DFT results

Ge2N4Si (No. 122), (100) biaxial strain, ε = -1.5% / LDA / cell volume per atom 10 A^3/atom
yttrium tritelluride, two-dimensional (2D) nanosheet / PBE / electron work function 4.8 eV
CsCl-type RuTa / r2SCAN (remark: without LO-TO splitting) / highest Γ-point phonon frequency 140 1/cm
HfO6Sr2Zr (No. 225), pressure: 5 GPa / PET-OMAD-S+D3(BJ) (machine-learned potential) / cell volume per atom 13 A^3/atom
FeMn (No. 123), (100) biaxial strain, ε = -3% / MEAM (force field) / E(ε) − E(0) 16.37 meV per atom / mean in-plane stress σ∥ (positive = tensile) -7.305 GPa
CsCuVO4 (P31c) / PBE+U / largest local magnetic moment (spin contribution) 0.580 μB
AuCl3In2 (No. 164) / LDA (VWN) / average electron effective mass 0.29 m_0
AuClO2 (No. 63), pressure: 1.5 GPa / PBE / a 3.012 Å / cell parameter along the b axis 11.85 Å / lattice parameter c 7.620 Å / theoretical density 6.454 g/cc / average nearest-neighbor distance 2.222 Å / O-site bond length averaged over the 3 nearest neighbours 1.982 Å
CdGeIn2O6 (No. 187), pressure: 10 GPa / LDA / density of states within about 0.2 eV of the Fermi energy 0.087 states/eV per atom
Rb2SnO2 (P212121), -0.5% biaxial strain in the (001) plane / PBE / calculated minimum direct band gap 2.251 eV
Cd3Y (No. 225) / r2SCAN / bulk modulus 65 GPa
rutile germanium dioxide / AM05 / elastic stiffness c33 487.6 GPa / elastic stiffness c44 132.2 GPa / VRH Poisson's ratio 0.275 / isotropic aggregate VP 7.735 km/s / polycrystalline transverse sound velocity 4.312 km/s / Debye temperature from elastic constants 670.2 K; vs measured: C33 = 599.4 GPa (single crystal, ultrasonics), C44 = 161.5 GPa (single crystal, ultrasonics), Poisson's ratio = 0.256 (rutile, 293 K, Hill average of single-crystal elastic constants, ultrasonic pulse), longitudinal speed of sound = 8.56 km/s (rutile, 293 K, Hill average of single-crystal elastic constants, ultrasonic pulse), transverse speed of sound = 4.9 km/s (rutile, 298 K), Debye temperature = 773.3 K (rutile, 293 K, from elastic constants, Hill average of single-crystal elastic constants, ultrasonic pulse)
BST50 (No. 225), (111) biaxial strain, ε∥ = -3%, ε⊥ = 0 / PBEsol / average electron effective mass 0.51 m_0
AgPO3 (R3m) / WC / cell volume per atom 13 A^3/atom; vs measured: AgPO3 (P21/c): volume = 13.11 Å³/atom (diffraction)
potassium bismuth sulfide (No. 166), P2/m atomic arrangement with 50% mixed pairs / PBEsol / total-energy difference E − E(ordered R-3m) 0.000 meV per atom
Co3PdPt3Zn (No. 99) / AM05 (remark: doubtful: it includes the strain energy of another functional's geometry) / ΔEf -0.2 eV/atom
C2Si (No. 156), (0001) biaxial strain, ε = -1.2% / PBE / cell volume per atom 9 A^3/atom
Mo3N5W2 (No. 187), (0001) biaxial strain, ε = +1.6% / PET-MAD-S 1.6 (machine-learned potential) / E(ε) − E(0) 7.632 meV per atom / mean in-plane stress σ∥ (positive = tensile) 7.451 GPa
β-copper(I) chloride / CHGNet 0.3.0+D3(BJ) (machine-learned potential) / cell volume per atom 19 A^3/atom; vs measured: volume = 21.25 Å³/atom (diffraction)
GaAlSb2 (Cm), +1.5% uniaxial strain along [010] / r2SCAN / E(ε) − E(0) 1.707 meV per atom / uniaxial stress (tension positive) 1.262 GPa
B2Co2La (No. 139), (001) biaxial strain, ε = +0.8% / LDA / density of states within about 0.2 eV of the Fermi energy 0.454 states/eV per atom / E(ε) − E(0) 1.799 meV per atom / mean in-plane stress σ∥ (positive = tensile) 2.740 GPa
PrN (Fm-3m) / MACE-MPA-0 (machine-learned potential) / isotropic aggregate VP 6.079 km/s / polycrystalline transverse sound velocity 3.591 km/s / Debye temperature from elastic constants 454.6 K
corundum-type indium oxide / LDA / cell volume per atom 13 A^3/atom; vs measured: volume = 12.61 Å³/atom (diffraction)
MoS6Se2W3 (No. 44), (010) biaxial strain, ε∥ = +2%, ε⊥ = 0 / GFN1-xTB (tight binding) / average electron effective mass 0.69 m_0